Simulation summary

Crystal & Symmetry & System & lab value & Functional & Remark & Result \\
\hline
Mn$_{2}$FePtPd$_{2}$ & P4mm, #99 & - & - & LDA+SOC & not the ground state & calculated bandgap 0.00 eV \\
MnCo$_{3}$ & P-6m2, #187 & - & Co0.75Mn0.25 (alloy, Fm-3m): ordered moment = 0.6 μB (for Co, average moment) & HSE12s & - & density of electronic states g(E) within roughly 0.2 eV on either side of the Fermi level 0.330 states/eV per atom; spin polarization ratio near the Fermi energy -41.04 %; maximum local spin moment 3.759 μ_B \\
BaZnSb$_{2}$ & I4/mmm, #139 & - & - & r²SCAN & - & ΔE$_{f}$ -0.74 eV atom⁻¹ \\
C$_{5}$FeO$_{5}$ & C2/c, #15 & at 3 GPa & C5FeO5 (C2/c) at ambient pressure: volume = 16.01 Å³/atom (diffraction) & rVV10 & - & mean atomic volume 13.0 Å^3/atom \\
Ba$_{2}$ZnAl & Imm2, #44 & -0.75% biaxial strain in the (100) plane & - & r²SCAN & doubtful: the k-mesh, or the interpolation on it, may be too coarse & density of electronic states g(E) within roughly 0.2 eV on either side of the Fermi level 0.734 states/eV per atom; average electron speed at the Fermi level 3.829 10⁵ m/s; ΔE vs. the undeformed cell 0.763 meV/atom \\
La$_{2}$YBiO$_{4}$Te$_{2}$ & Amm2, #38 & - & - & PBEsol & doubtful & electron band mass 1.22 mₑ \\
LuFeSi & P-62m, #189 & - & - & r²SCAN & - & density of electronic states g(E) within roughly 0.2 eV on either side of the Fermi level 0.417 states/eV per atom; spin polarization ratio near the Fermi energy -13.13 %; maximum local spin moment 2.967 μ_B \\
Ti$_{4}$InP$_{3}$ & P6$_{3}$/mmc, #194 & - & - & MACE-MPA-0 (machine-learned potential) & - & mean atomic volume 16.4 Å^3/atom \\
NaCrS$_{2}$ & P-3m1, #164 & on the lattice of NaRhS2 & - & r2SCAN+SOC & - & total magnetic moment per atom 0.75 Bohr magnetons per atom \\
GaTaO$_{4}$ & Immm, #71 & - & - & r2SCAN+D3(BJ) & doubtful: it includes the strain energy of another functional's geometry & ΔE$_{f}$ -2.65 eV atom⁻¹ \\
SrRhAs & P2$_{1}$3, #198 & - & - & HSE06 & doubtful: it includes the strain energy of another functional's geometry & ΔE$_{f}$ -1.05 eV atom⁻¹ \\
Ca$_{2}$Ti$_{2}$As$_{2}$OCl$_{2}$ & I4/mmm, #139 & - & - & PET-OMat-S (machine-learned potential) & - & mean atomic volume 19.5 Å^3/atom \\